[HSE] S10 Sn2 Te2 Zr5 in No. 8: theoretical direct gap Eg^dir = 1.02 eV
[HSE] ordered Cs0.5Li0.5Cl in No. 129: theoretical direct gap Eg^dir = 6.86 eV
[HSE] KGeCl3 in P212121: theoretical direct gap Eg^dir = 4.85 eV
[r2SCAN+rVV10] ordered TlBr0.5Cl0.5 in No. 227: theoretical direct gap Eg^dir = 2.37 eV
[HSE] Mg2 S4 Si1 in No. 121: theoretical direct gap Eg^dir = 5.05 eV
[GGA-PBE] Li2GeTeO6 in R3: theoretical direct gap Eg^dir = 3.25 eV; vs expt.: band gap 4.65 eV (powder, diffuse reflectance)
[HSE] NaAl(CO3)2 in R3: theoretical direct gap Eg^dir = 7.06 eV
[r²SCAN] Br4 Na3 Tl1 in No. 221: theoretical direct gap Eg^dir = 2.57 eV
[HSE] Br2 Hg1 in No. 36: theoretical direct gap Eg^dir = 3.33 eV; vs expt.: band gap 3.6 eV (diffuse reflectance)
[HSE] cubic double perovskite Sr2AlTaO6: theoretical direct gap Eg^dir = 5.23 eV
[HSE] Bi1 F1 O2 Pb1 in No. 11: theoretical direct gap Eg^dir = 3.34 eV
[r²SCAN] Cs1 O8 S2 Sc1 in No. 147: theoretical direct gap Eg^dir = 5.27 eV
[HSE] B1 Na1 O2 in No. 14: theoretical direct gap Eg^dir = 5.93 eV, crystallographic density Dx = 2.08 g cm⁻³; vs expt.: B1 Na1 O2 (R-3c): density 2464 kg/m³, or 2.464 g/cm³ (298 K)
[PBE0] PbLuAgF6 in P-62c: theoretical direct gap Eg^dir = 6.33 eV, theoretical band gap in the presence of spin-orbit coupling = 5.83 eV, crystallographic density Dx = 8.25 g cm⁻³, formation energy with respect to competing phases = 12 meV/atom
[HSE] Rb3CaMgSbO6 in C2: theoretical direct gap Eg^dir = 4.62 eV
[HSE] SrLuAlO4 in C2/m: theoretical direct gap Eg^dir = 5.64 eV